NaZnGe (space group P63/mmc) | r2SCAN | bulk modulus B_0 36 GPa
RuTcCrSc (space group F-43m) | r2SCAN | net magnetic moment μ 0.00 μB per atom
Zr₃B₄Cl₂ (space group P-3m1) | PBE | volume 14.9 Å^3/atom
Pt₃LaB (space group P4mm) | PBE | calculated density 14.35 g/cm3 | energy relative to the most stable decomposition products -37 meV per atom | energy of cohesion 6.31 eV/atom | D(E_F) 0.12 per eV per atom
MoWNiO₇ (space group R3) | r2SCAN+U (remark: the magnetic order is undecided) | net magnetic moment μ 0.20 μB per atom
EuClF (space group P4/nmm) | the Hubbard-I limit (on PBEsol, with multiplets scaled to measurement) | f-ion oxidation state (Hubbard-I) 2
Mo₂K₃Br₉ (space group P6₃/m) | r2SCAN+rVV10 | maximum on-site magnetic moment 1.82 Bohr magnetons | saturation magnetisation μ_0M_s 0.00 T | energy by which FM order is favored over the best competing order -173 meV per magnetic atom
Mn2RhIr (space group P4/mmm) | PBE | maximum on-site magnetic moment 2.91 Bohr magnetons | saturation magnetisation μ_0M_s 0.00 T | magnitude of the spin polarization at the Fermi level 0.0 % | energy by which FM order is favored over the best competing order -311 meV per magnetic atom